{"formula": "hexagonal cadmium monosulfide", "case": "(0001) in-plane biaxial strain of +4.5%, no out-of-plane cell relaxation", "xc": "DFT (r2SCAN)", "total energy per atom referenced to zero strain [meV per atom]": 38.07, "average in-plane normal stress (+ tensile, − compressive) [GPa]": 5.117}
{"formula": "Al3PAs2", "sg": "Cmc2_1, orthorhombic", "xc": "GFN1-xTB (tight binding)", "remark": "without LO-TO splitting", "maximum zone-center phonon frequency (no LO-TO splitting) [cm⁻¹]": 405}
{"formula": "CdZn3SeTeS2", "sg": "Pmm2", "xc": "DFT-LDA", "remark": "doubtful", "harmonic average of the effective mass of holes over crystal directions [m0]": 0.237}
{"formula": "RbNa4CuO2Se", "sg": "P4/mmm, tetragonal", "xc": "HSE12", "me* [m0]": 0.63}
{"formula": "Li2AcGaSe3S", "sg": "Cm, monoclinic", "xc": "DFT (r2SCAN)", "static relative permittivity": 13.2}
{"formula": "MgSnPAs", "sg": "Cc, monoclinic", "xc": "revPBE0", "volume [Å3/atom]": 26.5}
{"formula": "Au4In7Cu", "sg": "P-43m, cubic", "xc": "AM05", "E_f [eV per atom]": -0.15}
{"formula": "W2RuNi", "sg": "Pmm2", "case": "+1% uniaxial strain along [001]", "xc": "r2SCAN-L", "remark": "doubtful: the average over energy may be far from the value at the Fermi level itself, and can even change the other way", "electronic DOS in a window of about ±0.2 eV centered on the Fermi energy [states/eV per atom]": 0.952}
{"formula": "Cd2Mg3ZnS6", "sg": "P1", "xc": "DFT (PBEsol)", "harmonic average of the effective mass of holes over crystal directions [m0]": 0.491, "Voigt–Reuss–Hill shear modulus [GPa]": 19.77, "Hill Young's modulus EH [GPa]": 53.59, "highest zone-center phonon frequency of the computed cell [cm⁻¹]": 356.3, "excess enthalpy over a mechanical mixture of Cc CdZn2S3 and Cc CdMg2S3 [meV per atom]": 3.676, "Poisson's ratio (Voigt–Reuss–Hill average)": 0.355}
{"formula": "lutetium orthotantalate", "sg": "Cmcm, orthorhombic", "case": "constrained to the LuVO4 lattice", "observed": "unstrained LuTaO4 (M'-type fergusonite, P2/a, P2/c): static permittivity 16.2 (ceramic, 300 K, infrared reflectivity fit)", "xc": "DFT (PBEsol)", "static relative permittivity": 14.3}
{"formula": "Ta3Ti2CN4", "sg": "P3m1, trigonal", "xc": "SCAN", "total magnetic moment per atom [μB/atom]": 0.16}
{"formula": "Ga2Se2S", "sg": "Cm", "xc": "optB88-vdW", "remark": "doubtful: it includes the strain energy of another functional's geometry", "E_f [eV per atom]": -0.62}
{"formula": "Cs2HgGeS4", "sg": "C2, monoclinic", "xc": "DFT (PBEsol)", "remark": "doubtful: two programs disagree under PBEsol", "harmonic average of the effective mass of holes over crystal directions [m0]": 2.042}
{"formula": "Pd5AgSi", "sg": "P4/mmm, tetragonal", "xc": "DFT (r2SCAN)", "resistivity ρ at 300 K [micro-ohm cm]": 5.6}
{"formula": "CuNbO3", "sg": "C2/m, monoclinic", "case": "(001) in-plane biaxial strain of +2.4%, no out-of-plane cell relaxation", "observed": "unstrained CuNbO3 (monoclinic, C2/m): band gap 2.0 eV", "xc": "DD-r2SCANH", "calculated energy gap [eV]": 2.37}
{"formula": "In2Cu", "sg": "C2/c", "xc": "PET-OMAD-S (machine-learned potential)", "volume [Å3/atom]": 20.0}
{"formula": "In4N3As", "sg": "P3m1, trigonal", "case": "ε_[0001] = -1.2%, uniaxial", "xc": "DFT (r2SCAN)", "remark": "doubtful: the k-mesh, or the interpolation on it, may be too coarse; without LO-TO splitting", "maximum zone-center phonon frequency (no LO-TO splitting) [cm⁻¹]": 542}
{"formula": "Ba2AgAuSb2", "sg": "Pc, monoclinic", "case": "ε_[100] = -0.5%, uniaxial", "xc": "SevenNet-0 (machine-learned potential)", "remark": "without LO-TO splitting", "maximum zone-center phonon frequency (no LO-TO splitting) [cm⁻¹]": 133}
{"formula": "ScZrGa", "sg": "I4mm", "case": "on the lattice of ScZrAl", "xc": "PET-OMat-S (machine-learned potential)", "softest optical mode frequency at q = 0 (negative if unstable) [cm⁻¹]": 132.4}
{"formula": "AsS5F", "sg": "P1", "xc": "DFT-LDA", "remark": "doubtful: it includes the strain energy of another functional's geometry", "E_f [eV per atom]": -0.44}
{"formula": "Zr3PtCu2Zn3", "sg": "P-62m, hexagonal", "xc": "hybrid DFT (HSE06)", "electronic DOS in a window of about ±0.2 eV centered on the Fermi energy [states/eV per atom]": 0.690}
{"formula": "Al4N3P", "sg": "P3m1, trigonal", "case": "at 12 GPa", "xc": "DFT (r2SCAN)", "electronic DOS in a window of about ±0.2 eV centered on the Fermi energy [states/eV per atom]": 0.040}
{"formula": "rocksalt magnesium selenide", "sg": "Fm-3m, cubic", "case": "at 3 GPa", "xc": "WC", "volume [Å3/atom]": 19.5}
{"formula": "Ba3Be3As2PH3", "sg": "R3, rhombohedral", "xc": "DFT (r2SCAN)", "me* [m0]": 0.82}
{"formula": "RbTlBa2Br6", "sg": "R3, rhombohedral", "xc": "LAK", "remark": "doubtful: it includes the strain energy of another functional's geometry", "E_f [eV per atom]": -2.23}
{"formula": "LiFeF6", "sg": "R-3", "case": "on the lattice of LiOsF6", "xc": "hybrid DFT (HSE06)", "remark": "without LO-TO splitting", "maximum zone-center phonon frequency (no LO-TO splitting) [cm⁻¹]": 683}
{"formula": "NiPt3Al8", "sg": "Pm-3m, cubic", "xc": "DFT-LDA", "E_f [eV per atom]": -0.80}
{"formula": "BeZnGe2As4", "sg": "I-4, tetragonal", "xc": "vdW-DF3-opt2", "E_f [eV per atom]": -0.14}
{"formula": "Ta2NbC3", "sg": "P4/nmm, tetragonal", "xc": "hybrid DFT (HSE06)", "incompressibility [GPa]": 343}
{"formula": "orthorhombic VIr", "xc": "HISS+SOC", "electronic DOS in a window of about ±0.2 eV centered on the Fermi energy [states/eV per atom]": 0.100}
{"formula": "Lu2InGaN4", "sg": "Amm2, orthorhombic", "xc": "hybrid DFT (HSE06)", "E_f [eV per atom]": -0.81}
{"formula": "Sc3GaN4", "sg": "Cmmm", "case": "-1% biaxial strain in the (010) plane", "xc": "PET-OMAD-S (machine-learned potential)", "total energy per atom referenced to zero strain [meV per atom]": 2.735, "average in-plane normal stress (+ tensile, − compressive) [GPa]": -4.150}